BiSb3Te6, 2D form, +3% in-plane biaxial strain / GLLB-SC / electron band mass 0.11 m₀
Sr-åkermanite (MgSr2Si2O7), at the lattice parameters of Sr2MgGe2O7 / PBE+D3(BJ) / computed min. direct gap 4.551 eV
Al3ScN4 (Pm) / r²SCAN / harmonic average of the effective mass of holes over crystal directions 2.944 m₀
NbPb2ScO6 (Pmm2), under uniaxial strain of +1.6% in the [010] direction / HSE03 (remark: doubtful: the step to a band edge, which was taken from another method's bands, may not hold here) / computed bandgap energy 3.29 eV; vs observed: unstrained NbPb2ScO6 (alloy, Pm-3m): band gap = 3.2 eV (optical absorption edge)
GaAlO3 (R-3c), on the lattice of InAlO3 / PBE / mean nearest-neighbour distance 1.912 angstrom / average distance from the Ga site to its 3 nearest neighbors 1.891 angstrom
zinc-blende ZnS / CHGNet 0.3.0 (machine-learned potential) (remark: without LO-TO splitting) / top zone-centre optical mode 228 cm⁻¹; vs observed: highest zone-centre phonon = 276.9 cm⁻¹ (inelastic neutron scattering at room temperature)
MoTiCN (P3m1), under uniaxial strain of -1% in the [0001] direction / SevenNet-l3i5 (machine-learned potential) / energy relative to the unstrained structure 1.589 meV per atom / uniaxial stress σ (positive in tension) -4.883 GPa
MoTiTe4 (P21/m) / SCAN / near-Fermi-level density of states (DOS, window half-width ≈ 0.4 eV) 0.386 states/eV per atom
Sb4S3Se3 (Pmc21) / HSE06@PBE (remark: doubtful: the step to a band edge, which was taken from another method's bands, may not hold here) / computed min. direct gap 1.412 eV; vs observed: Sb4S3Se3 (alloy, Pnma): band gap = 1.33 eV (nanostructure, optical absorption)
Nb2CGe MAX phase (P63/mmc) / PBEsol / formation enthalpy -0.64 eV per atom
Zr2SrBaO6 (Fm-3m) / PBE / electron band mass 0.49 m₀
Sc2Se2Te (R3m), biaxial ε_∥ = -1.5%, (0001) plane / PBE+D3(BJ) / cell parameter a 3.822 angstrom / c lattice constant 28.60 angstrom / density 5.169 g/cc / mean nearest-neighbour distance 2.716 angstrom / shortest Te–neighbor distance in the first coordination shell 2.794 angstrom / distance from Te to its farthest first-shell neighbor 2.794 angstrom
ZrSn2SiGe4 (Pm) / LDA / computed bandgap energy 0.00 eV
Cd6SeSTe4 (P3), under uniaxial strain of -1.2% in the [1-100] direction / r²SCAN / cell parameter a 7.740 angstrom / c lattice constant 7.394 angstrom / density 5.561 g/cc / mean nearest-neighbour distance 2.685 angstrom / shortest S–neighbor distance in the first coordination shell 2.553 angstrom / distance from S to its farthest first-shell neighbor 2.595 angstrom
SnHfSe2Te2, 2D form / PBE (remark: doubtful) / work function φ 5.43 eV
CaCO3 (R-3c), at 5 GPa / PBEsol / volume per atom 11.5 Å^3/atom; vs observed: CaCO3 (R-3c) at ambient pressure: volume = 12.25 Å³/atom (297 K, diffraction)